Computed values

tetragonal As1 Ca1 Fe2 P1 (#123)
functional: r2SCAN
bulk modulus: 61 GPa

orthorhombic Hf1 S4 Zr1 (#74)
functional: HSE06
calculated minimum direct band gap: 1.22 eV

NpRh3Sn2 (P6/mmm)
functional: PBE
mean atomic volume: 19.9 Å³/atom

Mn3GaAs2 (Cmcm)
functional: r2SCAN
calculated density: 6.43 g cm⁻³
cohesive energy: 3.35 eV atom⁻¹
DOS at the Fermi level: 0.255 per eV per atom

Rb2NaAu3Bi2 (P21/m)
functional: r2SCAN+rVV10
bulk modulus: 22 GPa

KPt2ScS6 (P-31m)
functional: HSE06
calculated minimum direct band gap: 2.49 eV

B2 RuAl (Pm-3m)
functional: PBE
mean atomic volume: 13.6 Å³/atom
experiment: volume 13.39 Å³/atom (diffraction)

monoclinic Br6 K2 Ni1 (#14)
functional: r2SCAN+rVV10
calculated density: 3.78 g cm⁻³
formation energy with respect to competing phases: 54 meV/atom
cohesive energy: 2.82 eV atom⁻¹

tetragonal Hf6 Ni1 Pd2 (#140)
functional: PBE
formation energy from the elements: -0.40 eV atom⁻¹

GdCrO4 (I41/amd)
functional: PBE
maximum local moment m_max: 6.79 μB
magnetisation μ_0M: 0.84 T
magnitude of the spin polarization at the Fermi level: 100 %
min(E_non-FM) − E_FM: -12 meV per magnetic atom
experiment: ordered moment 6.8 μB (for Gd, 2 K, neutron powder diffraction), saturation moment per atom 1.312 μB (powder, 4 K, SQUID magnetometry at 9 T)

K2NaAlH6 (Fm-3m)
functional: GW (G₀W₀@r2SCAN)
calculated E_g: 5.19 eV

VPt (P4/mmm)
functional: r2SCAN
formation energy from the elements: -0.64 eV atom⁻¹

orthorhombic Cl1 H2 Y1 (#63)
functional: G₀W₀@r2SCAN, before the exciton
calculated fundamental gap from G0W0 without electron–hole interaction: 4.21 eV

LiLaTe2 (R-3m)
functional: r2SCAN
mean atomic volume: 32.1 Å³/atom

monoclinic Bi1 Cs1 O2 (#14)
functional: r2SCAN
mean atomic volume: 23.5 Å³/atom

orthorhombic Si2 U3 (#55)
functional: PBE
formation energy from the elements: -0.21 eV atom⁻¹
experiment: Si2 U3 (P4/mbm): formation enthalpy -40.8 kcal/mol (298 K)

tetragonal Co1 Fe2 (#140)
functional: PBE
magnetic moment per atom: 2.27 Bohr magnetons per atom

rhombohedral Bi1 In2 Te2 (#166)
functional: r2SCAN+rVV10
bulk modulus: 25 GPa

orthorhombic Al1 Mn1 Si1 (#43), double counting: fixed, kelvin: 600
functional: PBEsol+DMFT at 600 K with a fixed double counting, paramagnetic
E_g (DMFT, paramagnetic): 0.4 eV
largest long-time local moment (z component, paramagnetic DMFT): 0.1 μB
max. local √⟨m_z²⟩ (DMFT): 1.90 μB

Ba2B5O9Cl (Cc)
functional: r2SCAN
calculated E_g: 5.46 eV
experiment: Ba2B5O9Cl (Pnn2): optical gap 6.56 eV (powder, 300 K, UV-vis-NIR diffuse reflectance)

tetragonal Pt1 S2 Zn1 (#131)
functional: HSEsol
formation energy from the elements: -0.72 eV atom⁻¹

scheelite-type SrCrO4
functional: r2SCAN
calculated density: 4.08 g cm⁻³
formation energy with respect to competing phases: 14 meV/atom
cohesive energy: 5.31 eV atom⁻¹
experiment: SrCrO4 (P21/c): density 3.9 g/cm³

CsRb2Au7 (Amm2)
functional: r2SCAN
calculated density: 9.99 g cm⁻³
formation energy with respect to competing phases: -1 meV/atom
cohesive energy: 2.93 eV atom⁻¹
DOS at the Fermi level: 0.224 per eV per atom

Ca4Rh5Pt3 (R-3m)
functional: PBE
mean atomic volume: 18.4 Å³/atom